Within PBE, NaHSO4·H2O [Cc] is found to have a formation enthalpy of -1.4 eV/atom. In experiments on it, the formation enthalpy is -1.471 eV/atom (298 K). Within PBE, SbAs [Fm-3m] is found to have a formation enthalpy of 0.1 eV/atom. Within r²SCAN+U, Cr2O5 [C2/m] is found to have a formation enthalpy of -1.7 eV/atom. Within r2SCAN, CuCrHfS4 [Imma] is found to have a formation enthalpy of -1.3 eV/atom. Cr3Ga [Pm-3n] was studied in r2SCAN, where its formation enthalpy equals 0.0 eV/atom. Measurements on it find a formation enthalpy of -47.2 kJ/mol (powder, 298 K, direct synthesis calorimetry). Tl2TiF6 [Fm-3m] was studied in r²SCAN+rVV10, where its formation enthalpy equals -3.0 eV/atom. SrRh2As2 [I4/mmm] was studied in r²SCAN+rVV10, where its formation enthalpy equals -0.9 eV/atom. Within HSE06, CaBe2N2 [P-3m1] is found to have a formation enthalpy of -1.1 eV/atom.